Computed values

formula & space group & case & observed & functional & result \\
\hline
antifluorite Li$_{2}$O & - & +2.4% (110) biaxial strain & unstrained Li2O (Fm-3m): volume = 8.19 Å³/atom (diffraction) & PET-MAD-S 1.6+D3(BJ) (machine-learned potential) & mean atomic volume 8.0 Å^3/atom \\
NaIr3B & P6/mmm & - & - & r²SCAN+SOC & electronic density of states near the Fermi level (within about 0.2 eV) 0.805 states/eV per atom \\
NaMgSb & F-43m & - & - & MACE-MPA-0 (machine-learned potential) & longitudinal sound velocity v$_{l}$ (polycrystalline) 4.318 km s⁻¹; v$_{t}$ (polycrystal) 2.210 km s⁻¹; θ$_{D}$ from the mean sound velocity 243.2 K \\
CuAl3As2Se2 & P-4m2 & - & - & GGA-PBEsol & formation energy per atom -0.51 eV per atom \\